compound & symmetry & system & theory & remark & result & lab value \\
\hline
ZnO (zinc oxide) & #216 & +2% biaxial strain in the (111) plane & GGA-PBE & - & atomic volume 12.6 Å³/atom & unstrained ZnO (P63mc): volume = 11.80 Å³/atom (diffraction) \\
Sb$_{2}$S$_{3}$ (antimony trisulfide) & - & nanosheet & GGA-PBEsol & - & lowest Γ-point phonon frequency excluding acoustic modes (imaginary reported as negative) 55.73 cm⁻¹ & - \\
BaFe$_{2}$TiO$_{6}$ & #146 & -1% uniaxial strain along [0001] & SCAN & - & reciprocal of the direction-averaged inverse hole effective mass 1.803 m_e; highest spin moment of any atom 3.956 μ_B & - \\
NaAuO$_{2}$ (sodium aurate) & #12 & - & GGA-PBE & - & atomic volume 14.2 Å³/atom & - \\
6H-silicon carbide & #186 & +1.6% biaxial strain in the (0001) plane, other dimensions held & GGA-PBE & - & effective mass of electrons 0.49 m_e & unstrained SiC (6H, P63mc): electron mass = 0.69 m_e \\
Li$_{5}$Mn$_{3}$Si$_{2}$O$_{10}$ & #1 & - & PBE+U & - & atomic volume 9.1 Å³/atom & - \\
CdHgS$_{2}$ & #156 & +1.5% biaxial strain in the (0001) plane, other dimensions held & PET-OMAD-S (machine-learned potential) & without LO-TO splitting & top zone-centre optical mode 278 cm⁻¹ & - \\
Fe$_{3}$Co$_{2}$Ni & #65 & on the lattice of Fe3Co2Pd & GGA-PBE & - & average nearest-neighbor distance 2.518 Å; average distance from the Ni site to its 14 nearest neighbors 2.696 Å & - \\
VNbS$_{4}$ & #65 & +2% biaxial strain in the (001) plane & GGA-PBE & - & atomic volume 19.8 Å³/atom & - \\
Ta2WMo2 & Fmmm & - & GGA-PBEsol & - & longest W bond length in the first coordination shell 2.781 Å & - \\
L12 TaCo$_{3}$ & #221 & -3% biaxial strain in the (111) plane & GGA-PBE & - & density of states N(E) averaged over approximately E$_{F}$ ± 0.2 eV 0.851 states/eV per atom; mean carrier speed at the Fermi energy 2.794 10⁵ m/s & - \\
Al3Ir & P63/mmc & - & r²SCAN & - & atomic volume 14.3 Å³/atom & - \\
HfSn3S8 & P-4m2 & at 4.5 GPa & PBE+D3(BJ) & - & theoretical E$_{g}$ 0.00 eV & - \\
Cu$_{3}$Ge (copper germanide) & #187 & - & GGA-PBEsol & - & density of states N(E) averaged over approximately E$_{F}$ ± 0.2 eV 0.285 states/eV per atom; mean carrier speed at the Fermi energy 9.936 10⁵ m/s & - \\
CdO (cadmium oxide) & #225 & at 8 GPa & GGA-PBEsol & - & density of states N(E) averaged over approximately E$_{F}$ ± 0.2 eV 0.039 states/eV per atom & - \\
WSiC$_{2}$ & #156 & - & GGA-PBEsol & - & lattice parameter along the a axis 3.088 Å; c-axis lattice parameter 5.583 Å; D$_{calc}$ 8.498 g/cm^3; average nearest-neighbor distance 1.929 Å; distance from silicon to the closest atom in its first coordination shell 1.876 Å; longest Si bond length in the first coordination shell 1.938 Å & - \\
Ag5NiSn2 & Pmm2 & - & PET-OMat-S (machine-learned potential) & without LO-TO splitting & top zone-centre optical mode 156 cm⁻¹ & - \\
SeS (selenium monosulfide) & #3 & at 3 GPa & PBE+D3(BJ) & doubtful & c-axis lattice parameter 6.753 Å; distance from sulfur to the closest atom in its first coordination shell 2.101 Å & - \\
PdFe$_{2}$ & #69 & - & AM05 & - & net spin moment 1.92 μ_B/atom & - \\
SnSiC$_{2}$ & #156 & -2.25% biaxial strain in the (0001) plane & LDA & - & lowest Γ-point phonon frequency excluding acoustic modes (imaginary reported as negative) 179.4 cm⁻¹ & - \\
orthorhombic barium iodide & - & +1.5% biaxial strain in the (001) plane & MACE-MPA-0 (machine-learned potential) & - & atomic volume 45.1 Å³/atom & unstrained BaI2 (Pnma): volume = 42.18 Å³/atom (diffraction) \\
Sr$_{2}$RuNbO$_{6}$ & #12 & +0.8% biaxial strain in the (001) plane & RPBE & - & density of states N(E) averaged over approximately E$_{F}$ ± 0.2 eV 0.329 states/eV per atom; spin polarization near the Fermi level -81.94 %; highest spin moment of any atom 0.721 μ_B & - \\
MoNaS3 & Pm-3m, #221 & - & LDA & - & ν$_{VRH}$ 0.352; aggregate compressional wave velocity V$_{P}$ 6.295 km s⁻¹; polycrystalline transverse sound velocity 3.007 km s⁻¹; θ$_{D}$^el 369.5 K & - \\
PdPtNi6 & P4/mmm & - & GGA-PBE & doubtful: it includes the strain energy of another functional's geometry & formation energy per atom 0.00 eV/atom & - \\